Crystal	Symmetry	Case	observed	Method	Remark	Result
TiSnS4	P3m1	-2% (0001) biaxial strain	-	HISS	-	theoretical E_g (direct) 1.741 eV
Na3InP2	Ibam	-2% biaxial strain in the (001) plane	unstrained Na3InP2 (P21/c): band gap 1.37 eV (powder, UV-Vis reflectance)	HSE06	-	theoretical E_g (direct) 1.577 eV
PbTi2O5	Pmmn	under 4.5 GPa pressure	-	TPSSh	-	theoretical E_g (direct) 2.932 eV
TeO3	R-3c	+2.4% biaxial strain in (0001), no Poisson relaxation	-	HLE17	-	theoretical E_g (direct) 1.331 eV
Hf2N2Se	P-3m1	-	-	HSE12	-	theoretical E_g (direct) 3.134 eV
MgIn2GeN4	I-42m	-	-	HSE06	-	theoretical E_g (direct) 1.949 eV
InP	P4_2/mnm	-	InP (sphalerite, F-43m): band gap 1.35 eV (at Γ)	r²SCANh	-	theoretical E_g (direct) 1.675 eV
Y2Se3	C2/m	-3% (001) biaxial strain	-	HSE06	-	theoretical E_g (direct) 2.571 eV; strain energy per atom 15.73 meV atom⁻¹; ⟨σ_∥⟩ (tension positive) -3.038 GPa
BeHg4Se5	I-4	+2% biaxial strain in (001), no Poisson relaxation	-	HSE06	-	theoretical E_g (direct) 0.487 eV; strain energy per atom 7.351 meV atom⁻¹; ⟨σ_∥⟩ (tension positive) 2.154 GPa
β-Mg2P2O7	C2/m	-	-	TPSS	-	theoretical E_g (direct) 6.128 eV
Ge2STe3	Cm	-0.8% biaxial strain in the (001) plane	-	HSE06+D3(BJ)	-	theoretical E_g (direct) 0.555 eV; strain energy per atom -0.317 meV atom⁻¹; ⟨σ_∥⟩ (tension positive) -0.547 GPa
Ca2CdTe2S	Immm	keeping the Ca2MgTe2S lattice	-	DD-r²SCANH	-	theoretical E_g (direct) 2.718 eV
AgAl3P2Te2	P-4m2	on the lattice of AgAl3As2Te2	-	PBEsol	-	theoretical E_g (direct) 0.801 eV
Mg2ZnI6	C2/m	-	-	HSE06+D3	-	theoretical E_g (direct) 3.572 eV
SrYAuS3	Cmcm	-	-	r²SCAN+SOC	-	theoretical E_g (direct) 1.960 eV
Mg3ZnSeTe3	Cm	+1.5% (100) biaxial strain	-	PBEsol	-	theoretical E_g (direct) 1.532 eV
Ga4Se3S5	P1	-1.2% (001) biaxial strain	-	HSE06	-	theoretical E_g (direct) 1.967 eV
HgF	I4/mmm	-	-	HSE06+D3	-	theoretical E_g (direct) 3.669 eV
Tl4AgBr3I2	C2/m	on the lattice of Tl4InBr3I2	-	DD-RSH-CAM+SOC	-	theoretical E_g (direct) 3.705 eV
AgCuCdSiSe4	I-4	ε_[110] = +1.2%, uniaxial	-	LDA	doubtful: the gap is so narrow that the bands may be crossed or inverted	theoretical E_g (direct) 0.122 eV
Cs4AgI3	Cmmm	under 4 GPa pressure	-	PBEsol	-	theoretical E_g (direct) 1.461 eV
In4AlP5	I-4m2	-	Al0.2In0.8P (P63mc): band gap 1.8 eV (nanostructure, 300 K, broad cathodoluminescence peak assigned to the shell)	LC-ωPBE	-	theoretical E_g (direct) 6.392 eV
cubic Ba2CaWO6	-	-	Ba2CaWO6 (I4/m): optical gap 3.6 eV (at room temperature, from the onset of optical absorption)	GW (G₀W₀@PBEsol)	-	theoretical E_g (direct) 4.483 eV
MgZn2S3	Pmn21	-	-	DD-PBE0	-	theoretical E_g (direct) 3.936 eV
ZnSnSeO6	P312	-	-	DD-RSH-CAM	-	theoretical E_g (direct) 4.530 eV
monoclinic HfO2	P21/c	-	smallest direct gap 5.61 eV (monoclinic, powder, 300 K, diffuse reflectance)	HSE06	-	theoretical E_g (direct) 5.739 eV
RbYTe2	P63/mmc	-	-	DD-PBE0	-	theoretical E_g (direct) 3.004 eV
TaRhSn	F-43m	+4.5% (001) biaxial strain	-	HSE06	-	theoretical E_g (direct) 1.506 eV
PbCdTe2	Pmc2_1	-	-	B3LYP	-	theoretical E_g (direct) 2.475 eV
Li2TaNbO6	Amm2	+0.5% (001) biaxial strain	-	HSE06	-	theoretical E_g (direct) 5.089 eV
KMg4Sb3	P4/mmm	-	-	HSE06	-	theoretical E_g (direct) 1.498 eV
SnGe5S2Te4	Cm	-	-	LDA	-	theoretical E_g (direct) 0.500 eV